Simulation summary

formula & space group & system & functional & result & experiment \\
\hline
CoCu3 & Cmmm & - & PBEsol & cell length a 5.053 Å; length of lattice vector b 7.193 Å; cell parameter along the c axis 2.452 Å; density ρ 9.300 g/cc; average nearest-neighbor distance 2.452 Å; minimum first-shell coordination distance d_min of Cu 2.452 Å & - \\
B2 ruthenium monoaluminide & Pm-3m & - & PBE & cell length a 3.004 Å; density ρ 7.846 g/cc; average nearest-neighbor distance 2.601 Å; minimum first-shell coordination distance d_min of Ru 2.601 Å; longest Ru–neighbour distance in the first coordination sphere 2.601 Å & a = 2.992 Å (quoted from Fleischer et al.), density 7.87 g/cm³ (CsCl type (B2), theoretical density) \\
HfSe4Ti & C2/m & -1.5% biaxial strain parallel to (001) & PBE+D3(BJ) & cell length a 13.26 Å; length of lattice vector b 3.550 Å; cell parameter along the c axis 6.269 Å; density ρ 6.836 g/cc; average nearest-neighbor distance 2.578 Å; minimum first-shell coordination distance d_min of Hf 2.634 Å & - \\
wurtzite GaSb & P63mc & - & PBEsol & cell length a 4.308 Å; cell parameter along the c axis 7.095 Å; density ρ 5.577 g/cc; average nearest-neighbor distance 2.643 Å; minimum first-shell coordination distance d_min of Sb 2.643 Å; longest Sb–neighbour distance in the first coordination sphere 2.654 Å & GaSb (F-43m): density 5.61 g/cm³ (300 K) \\
breithauptite (NiSb) & P63/mmc & +1.5% biaxial strain in the (0001) plane & PBE & cell length a 4.029 Å; cell parameter along the c axis 5.097 Å; density ρ 8.365 g/cc; average nearest-neighbor distance 2.600 Å; minimum first-shell coordination distance d_min of Sb 2.652 Å; longest Sb–neighbour distance in the first coordination sphere 2.652 Å & unstrained NiSb (NiAs type, P63/mmc): a = 3.92, c = 5.11 Å; unstrained NiSb (hexagonal, P63/mmc): density 8.23 g/cm³ \\
S4SbV & P63/mmc & treated as non-magnetic & PBE+D3(BJ) & cell length a 3.369 Å; cell parameter along the c axis 23.26 Å; density ρ 4.370 g/cc; average nearest-neighbor distance 2.503 Å & - \\
Co6CrGe6 & P6/mmm & - & PBE & cell length a 5.029 Å; cell parameter along the c axis 7.699 Å & - \\
Pt4S3Se3Te2 & Pm & [010] axis strained uniaxially by -0.8% & PBEsol & cell length a 5.097 Å; length of lattice vector b 3.719 Å; cell parameter along the c axis 13.00 Å; density ρ 9.223 g/cc; average nearest-neighbor distance 2.467 Å; minimum first-shell coordination distance d_min of Pt 2.389 Å & - \\
SnGe3S4 & Cmmm & - & PBE & cell length a 7.839 Å; length of lattice vector b 11.07 Å; cell parameter along the c axis 3.913 Å; density ρ 4.548 g/cc; average nearest-neighbor distance 2.734 Å & - \\
CoIn2O6Ti & P-6m2 & - & LDA & cell length a 3.306 Å; cell parameter along the c axis 11.76 Å; density ρ 6.449 g/cc; average nearest-neighbor distance 1.944 Å & - \\
GeSn & F-43m & - & PBE & cell length a 6.206 Å; density ρ 5.318 g/cc; average nearest-neighbor distance 2.687 Å & - \\
GeNi2Pd2Si3 & Pm & +1% biaxial strain parallel to (001) & PBEsol & cell length a 5.458 Å; length of lattice vector b 3.462 Å; cell parameter along the c axis 5.814 Å; density ρ 7.364 g/cc; average nearest-neighbor distance 2.354 Å; minimum first-shell coordination distance d_min of Ni 2.356 Å & - \\
Ag6I2STe & C2 & [001] axis strained uniaxially by -2.25% & PBE & cell length a 7.237 Å; length of lattice vector b 7.436 Å; cell parameter along the c axis 9.982 Å; density ρ 6.561 g/cc; average nearest-neighbor distance 2.688 Å; minimum first-shell coordination distance d_min of Ag 2.522 Å & - \\
Br10ClIRb12 & C2/m & at 3 gigapascals & r²SCAN & cell length a 17.76 Å; length of lattice vector b 7.939 Å; cell parameter along the c axis 11.21 Å; density ρ 4.398 g/cc; average nearest-neighbor distance 3.394 Å; minimum first-shell coordination distance d_min of I 3.510 Å & - \\
GeHfO8Ti2 & Pmmm & - & PBEsol & cell length a 3.005 Å; length of lattice vector b 6.555 Å; cell parameter along the c axis 6.566 Å; density ρ 6.097 g/cc; average nearest-neighbor distance 1.951 Å & - \\
dipotassium tritelluride (K2Te3) & Pnma & - & PBEsol & cell length a 16.08 Å; length of lattice vector b 10.19 Å; cell parameter along the c axis 4.456 Å; density ρ 4.194 g/cc; average nearest-neighbor distance 3.108 Å & a = 15.938, b = 10.097, c = 4.686 Å (diffraction, on the paper's own axes) \\